DFT results

| compound | symmetry | case | experimental value | method | remark | result |
|---|---|---|---|---|---|---|
| beta-BeO(001) | - | 8.1 Å film | - | r²SCAN | - | surface energy σ 1.9 J/m2 |
| SeTeZr | #164 | isolated sheet, 1 layer | - | PBE+D3(BJ) | - | cleavage energy Ecl 0.5 J/m2 |
| Cu2Th | #191 | - | volume 19.02 Å³/atom (diffraction) | r²SCAN | - | volume 19 Å³ per atom |
| CdHgSTe | P3m1 | neutral Hg vacancy, 36-atom cell | - | PBE+D3(BJ) | - | calculated energy separation between the highest filled and lowest empty states 0.000 eV |
| MnP-type PW | #62 | - | a = 5.722, b = 3.243, c = 6.211 Å (MnP-type orthorhombic, 300 K, Pnma setting, powder X-ray diffraction, on the paper's own axes), density 12.3 g/cm³ (MnP-type) | r²SCAN | - | a-axis lattice constant 5.739 angstrom; cell length b 3.269 angstrom; unit-cell parameter c 6.206 angstrom; theoretical density 12.25 g/cm^3; mean NN distance 2.461 angstrom; minimum interatomic distance 2.461 angstrom |
| HgNa2O2 | #139 | - | - | PBE0@PBE | - | calculated E_gap 4.0 eV |
| Ge2P2Te | #164 | isolated sheet, 1 layer | - | rSCAN | doubtful: it includes the strain energy of another functional's geometry | formation energy from the elements 0.1 eV/atom |
| ordered CdS0.8Se0.2(100) | #44 | 4.2 Å film | - | PET-MAD-S 1.6 (machine-learned potential) | - | surface energy σ 0.4 J/m2 |
| TiO2 | - | (001) film, about 9 Å thick, with S for the outermost O | - | r²SCAN | - | conduction band minimum below the vacuum level 5.2 eV |
| InPbPt5 | #123 | neutral In-on-Pt antisite (InPt) (12-fold site), 28-atom cell, from the pure elements | - | PET-OMat-S (machine-learned potential) | - | formation enthalpy -0.1 eV |
| Ge4ScV(110) | #22 | 4.4 Å film | - | GGA-PBE | - | mean NN distance 2.605 angstrom; geometric slab thickness excluding atomic radii 2.789 angstrom; minimum interatomic distance 2.568 angstrom |
| normal spinel Al2MgO4 | - | - | - | PBE0 | - | calculated largest Eg near the Fermi energy 8.157 eV; calculated energy separation between the highest filled and lowest empty states 8.157 eV |
| PbSiC2 | R3m | (11-20) surface, 5.1 Å film | - | GGA-PBE | - | mean NN distance 1.868 angstrom; geometric slab thickness excluding atomic radii 4.087 angstrom; minimum interatomic distance 1.461 angstrom |
| LiPt | #187 | - | volume 13.62 Å³/atom (diffraction) | DFT-LDA | - | volume 13 Å³ per atom |
| ordered Cd0.5Hg0.5Te(11-20) | #156 | 4.6 Å film | - | GGA-PBE | - | valence band maximum below the vacuum level 5.2 eV |
| CsNa2O6Rb3 | #25 | - | - | WC | doubtful: it includes the strain energy of another functional's geometry | formation energy from the elements -1.0 eV/atom |
| MoSiC2 | P3m1 | (11-20) surface, 4.6 Å film | - | DFT-LDA | - | near-Fermi-level density of states (DOS, window half-width ≈ 0.2 eV) 0.504 states/eV per atom |
| InGaN2 | Pmn21 | (100) surface, 10.2 Å film | - | HSE06@PBE | - | conduction band minimum below the vacuum level 4.5 eV |
| GeSiW | - | (010)-oriented slab, about 8 Å thick ({001} on the underlying tetragonal axes), with Ta for the outermost Ge | - | GGA-PBE | - | mean NN distance 2.672 angstrom; thickness d from the bottommost to the topmost atom 7.048 angstrom; shortest interatomic distance between a substituted site and the remainder of the film 2.715 angstrom |
| InLiO2 | #141 | - | - | GGA-PBE | - | volume 11 Å³ per atom |
| LaIr2 | Fd-3m | Cu substituting for Ir, 25% Cu | - | GGA-PBE | - | near-Fermi-level density of states (DOS, window half-width ≈ 0.4 eV) 0.732 states/eV per atom |
| HfMoP2(010) | #44 | 6.8 Å film | - | PET-OMat-S (machine-learned potential) | - | surface energy σ 1.9 J/m2 |
| ordered SnS1.5Se0.5 | #8 | isolated sheet, 3 layers | - | rev-vdW-DF2 | - | calculated direct band gap 0.861 eV |
| BiC2Nb | #160 | isolated sheet, 1 layer | - | PBE+D3(BJ) | - | formation energy from the elements 0.9 eV/atom |
| ordered SnS0.5TeSe0.5 | #10 | - | - | PBE+D3(BJ) | - | formation energy from the elements -0.2 eV/atom |
| orthorhombic N5Ta3(001) | - | 10.2 Å film | - | GGA-PBEsol | - | mean NN distance 1.950 angstrom; geometric slab thickness excluding atomic radii 9.024 angstrom; minimum interatomic distance 1.843 angstrom |
| NbS2Sn | #194 | Mn incorporated on the Sn sublattice (MnSn), 1 in 8 | - | r²SCAN | - | a-axis lattice constant 3.330 angstrom; unit-cell parameter c 17.25 angstrom; average of the 2 shortest interatomic distances from the doping site 2.609 angstrom; relative change in volume per atom -1.957 % |
| ordered Hf0.25Zr0.75O2 | #121 | neutral Zr monovacancy (VZr) (site 1 of 2), 24-atom cell, from the pure elements | - | LAK | doubtful: it includes the strain energy of another functional's geometry | formation enthalpy 18.5 eV |
| AlBi2O6Ti(11-20) | #148 | 5.5 Å film | - | GGA-PBE | - | valence band maximum below the vacuum level 3.5 eV |
| zinc blende AlSb(110) | - | 8.7 Å film | bulk AlSb (sphalerite, F-43m): smallest direct gap 2.38 eV | optB86b-vdW | - | calculated direct band gap 1.238 eV |
| FeNi2Pt2 | #166 | - | - | MACE-MPA-0 (machine-learned potential) | without LO-TO splitting | highest optical phonon frequency at Γ 268 1/cm |
| AlN | #36 | Cd incorporated on the Al sublattice (CdAl), under +3% of biaxial strain in the (10-10) plane, 12.5% Cd | undoped AlN (2H, P63mc): band gap 6.2 eV (300 K) | HSE | - | calculated largest Eg near the Fermi energy 3.081 eV; calculated energy separation between the highest filled and lowest empty states 0.000 eV; cell spin magnetic moment 1 μB; largest atomic spin magnetic moment 0.237 μB |